Thermal expansion at 300 K: theory against experiment

h-BN. Calculations give 9.3 10⁻⁶/K with r2SCAN+rVV10. In the lab it is 7.51 10⁻⁶/K (hexagonal, graphite-like, ceramic, 294 to 1255 K, hot-pressed, textured, parallel to pressing direction), 3.2 10⁻⁶/K (hexagonal, ceramic, hot-pressed, density 2.0 g/cm3) and 2.7 10⁻⁶/K (α (hexagonal), ceramic).

Zr2CS MAX phase. Calculations give 6.3 10⁻⁶/K with PBEsol, quasi-harmonic to first order and 6.5 10⁻⁶/K with PBEsol, fully quasi-harmonic. Measurements give 8.8 10⁻⁶/K (211 MAX phase, polycrystal, dilatometry).

Nd3S4 (I-43d). Calculations give 30.6 10⁻⁶/K with DFT (r2SCAN) and 21.3 10⁻⁶/K with r2SCAN, quasi-harmonic to first order. Measurements give 14.5 10⁻⁶/K.

rock-salt CsF. Calculations give 25.33 10⁻⁶/K with DFT (LDA), 35.09 10⁻⁶/K with DFT (PBEsol) and 43.54 10⁻⁶/K with DFT (PBE). Measurements give 31.7 10⁻⁶/K (B1, 303 to 348 K), 32 10⁻⁶/K (298 K) and 33.6 10⁻⁶/K (NaCl structure, 250 K).

X2-Y2SiO5. Calculations give 5.5 10⁻⁶/K with DFT (r2SCAN). Experiment gives 8 10⁻⁶/K (approximate value).

rock-salt AgCl (Fm-3m). Calculations give 20.49 10⁻⁶/K with DFT (LDA), 27.17 10⁻⁶/K with DFT (PBEsol) and 26.7 10⁻⁶/K with DFT (r2SCAN). Measurements give 30 10⁻⁶/K (293 to 333 K), 31.36 10⁻⁶/K and 31 10⁻⁶/K (face centered cubic).

monoclinic Ba2MgSi2O7. Calculations give 9.5 10⁻⁶/K with r2SCAN, quasi-harmonic to first order and 9.9 10⁻⁶/K with DFT (r2SCAN). Experiment gives 10.3 10⁻⁶/K (303 to 1273 K, high-temperature X-ray powder diffraction).

sillimanite (Al2SiO5) (Pnma). Calculations give 3 10⁻⁶/K with DFT (r2SCAN) and 3 10⁻⁶/K with r2SCAN, quasi-harmonic to first order. In the lab it is 4.6 10⁻⁶/K (sillimanite), 6 10⁻⁶/K (sillimanite, 298 to 1173 K) and 6.58 10⁻⁶/K (sillimanite, 293 K).

hexagonal close-packed Re. Calculations give 5.505 10⁻⁶/K with DFT (PBEsol), 6.848 10⁻⁶/K with PET-OMAD-S (machine-learned potential) and 5.844 10⁻⁶/K with DFT (r2SCAN). In the lab it is 7 10⁻⁶/K (298 K) and 6.63 10⁻⁶/K (hcp).

orthorhombic NaBF4. Calculations give 84.8 10⁻⁶/K with r2SCAN, fully quasi-harmonic and 48.8 10⁻⁶/K with r2SCAN, quasi-harmonic to first order. Measurements give 84.3 10⁻⁶/K (293 to 513 K, synchrotron powder XRD).

rock-salt SrO. Calculations give 14.3 10⁻⁶/K with DFT (PBE), 13.2 10⁻⁶/K with DFT (r2SCAN) and 12.82 10⁻⁶/K with DFT (PBEsol). Experiment gives 13.9 10⁻⁶/K (293 to 1473 K) and 13.5 10⁻⁶/K (NaCl type).

phenacite (Be2SiO4). Calculations give 3.1 10⁻⁶/K with DFT (r2SCAN), 3 10⁻⁶/K with first-order quasi-harmonic phonons in HSE06 (with r2SCAN's k-mesh correction) and 3.1 10⁻⁶/K with r2SCAN, quasi-harmonic to first order. Measurements give 6.39 10⁻⁶/K (phenacite), 6.4 10⁻⁶/K (phenacite) and 6.36 10⁻⁶/K (phenacite, 298 to 1273 K).